Computed values

Zr$_2$Co$_2$Ag (Immm, orthorhombic) | EAM (force field) (remark: doubtful: it relaxed to a cell whose proportions differ from the given one's by over 8%) | lowest optical phonon frequency at Γ (imaginary shown as negative): 14.34 cm-1
Na$_2$Be$_2$AsP (C2/m, monoclinic) | hybrid DFT (HSE06) | V/N: 17.9 Å3/atom
Sr$_2$HgO$_3$ (I4/mmm, tetragonal) | DFT-PBEsol (remark: doubtful) | ⟨ε$_∞$⟩: 6.704 | polarization-averaged long-wavelength refractive index: 2.589
Ga$_4$AlP$_3$Sb$_2$ (R3m, rhombohedral) | DFT-PBEsol | ΔE$_f$: -0.25 eV/atom
IrNi (Pm-3m) | hybrid DFT (HSE06) (remark: doubtful: a missing or small moment may come from starting with too little spin, or none) | C44: 243.2 GPa
InAl$_3$P$_2$As$_2$ (P3m1, trigonal) | DFT-PBEsol | ΔE$_f$: -0.41 eV/atom
MnFeAgAl$_3$ (I4/mmm, tetragonal) | DFT (LDA) | net magnetization: 0.36 Bohr magnetons per atom
AgTl$_2$TaO$_4$ (Cm, monoclinic) | SevenNet-l3i5 (machine-learned potential) | bulk elastic modulus: 28 GPa
TaIr$_2$Cu (I4/mmm, tetragonal), (001) in-plane biaxial strain of +0.8% | BLYP | D(E) averaged from about 0.2 eV below to about 0.2 eV above E$_F$: 0.498 states/eV per atom | average v$_F$: 5.402 10⁵ m/s | elastic strain energy: 0.961 meV/atom | mean in-plane stress (negative in compression): 1.387 GPa
Ba2ZnAu (P3m1) | DFT-PBEsol | D(E) averaged from about 0.2 eV below to about 0.2 eV above E$_F$: 1.080 states/eV per atom | G$_H$: 6.36 GPa | E$_{VRH}$: 16.80 GPa | C11: 28.41 GPa | C12: 12.56 GPa | C13: 7.48 GPa
Ru2O5 (C2/m) | DFT (LDA) | D(E) averaged from about 0.2 eV below to about 0.2 eV above E$_F$: 0.393 states/eV per atom
Mo$_5$Ru$_3$ (P4/mmm, tetragonal) | HSEsol | D(E) averaged from about 0.2 eV below to about 0.2 eV above E$_F$: 0.863 states/eV per atom
LaPdGeN (P4/nmm, tetragonal) | DFT-PBEsol | V/N: 17.1 Å3/atom
CuAu-ordered InCuTe$_2$ (P$\bar{4}$m2, tetragonal) | hybrid DFT (HSE06) | V/N: 30.6 Å3/atom [lab value: InCuTe2 (I-42d): volume = 29.33 Å³/atom (diffraction)]
MgY$_2$Cu (Cmmm, orthorhombic) | DFT (r2SCAN) | D(E) averaged from about 0.4 eV below to about 0.4 eV above E$_F$: 0.779 states/eV per atom
CdZn3SeTe3 (Amm2), +1% biaxial strain in the (010) plane, other dimensions held | M08-HX | computed minimum direct band gap: 4.147 eV
Sc$_3$Au$_2$Zn (P4/mmm, tetragonal) | AM05 | ΔE$_f$: -0.66 eV/atom
MgZnHfO4 (Cm) | DFT (r2SCAN) | V/N: 12.9 Å3/atom
HfSn$_3$S$_3$Se$_5$ (P3m1, trigonal), [11$\bar{2}$0] axis strained uniaxially by +1% | r2SCAN+D3(BJ) (remark: without LO-TO splitting) | ω$_{max}$(Γ): 326 cm-1
Y$_4$Se$_3$STe$_2$ (C2, monoclinic) | SevenNet-l3i5 (machine-learned potential) | G$_H$: 18.11 GPa | E$_{VRH}$: 46.78 GPa | largest normal-mode wavenumber at the simulation cell's Brillouin-zone center: 244.5 cm-1 | formation energy referenced to the Immm phases of Y$_2$Se$_2$Te and Y$_2$S$_2$Te: 3.598 meV/atom | polycrystalline Poisson's ratio ν (Hill average): 0.291 | aggregate compressional wave velocity V$_P$: 3.677 km/s
wolframite-type indium orthovanadate, (001) in-plane biaxial strain of +1.5% | hybrid DFT (HSE06) | computed VBM–CBM gap: 3.03 eV
PbMg$_4$SeTe$_4$ (I4/mmm, tetragonal), external pressure of 2 GPa | DFT-PBEsol (remark: without LO-TO splitting) | ω$_{max}$(Γ): 230 cm-1
In$_5$Ga$_2$Sb$_7$ (R3m, rhombohedral) | DFT-PBEsol | ΔE$_f$: -0.07 eV/atom
Ga$_4$Al$_3$As$_3$Sb$_4$ (R3m, rhombohedral) | SOGGA11 | V/N: 26.4 Å3/atom
YAgTe$_2$ (P$\bar{3}$m1, trigonal) | hybrid DFT (HSE06) | V/N: 28.9 Å3/atom
LaNiSi2 (R3m), on the lattice of SrNiSi2 | r2SCAN+rVV10 | computed VBM–CBM gap: 0.00 eV
lutetium orthotantalate (LuTaO$_4$) (Cmc2$_1$, orthorhombic) | DFT-PBEsol | reciprocal of the direction-averaged inverse hole effective mass: 1.867 m_0 | G$_H$: 64.97 GPa | E$_{VRH}$: 162.2 GPa | polycrystalline Poisson's ratio ν (Hill average): 0.248 | aggregate compressional wave velocity V$_P$: 4.651 km/s
NbVRh$_4$Sn$_2$ (Cmmm, orthorhombic) | DFT (r2SCAN) (remark: not the ground state) | D(E) averaged from about 0.4 eV below to about 0.4 eV above E$_F$: 0.474 states/eV per atom | spin polarization near the Fermi level: 22.13 % | largest normal-mode wavenumber at the simulation cell's Brillouin-zone center: 256.9 cm-1 | highest spin magnetic moment among all atomic sites: 1.964 μB | formation energy referenced to the I4/mmm phases of VRh$_2$Sn and NbRh$_2$Sn: -21.93 meV/atom
SrPdZn$_4$ (P$\bar{6}$m2, hexagonal) | PET-OMat-S (machine-learned potential) | ΔE$_f$: -0.39 eV/atom
V$_2$TaIr (P4$_2$/mmc, tetragonal) | hybrid DFT (HSE06) | D(E) averaged from about 0.2 eV below to about 0.2 eV above E$_F$: 0.384 states/eV per atom
Rh$_2$CuAl (Fm$\bar{3}$m, cubic) | RPA@r2SCAN | ΔE$_f$: -0.53 eV/atom
RbO (Cmce, orthorhombic) | DFT (r2SCAN) | ΔE$_f$: -1.13 eV/atom [lab value: Rb2O2 (Immm): formation enthalpy = -472 kJ/mol (298 K)]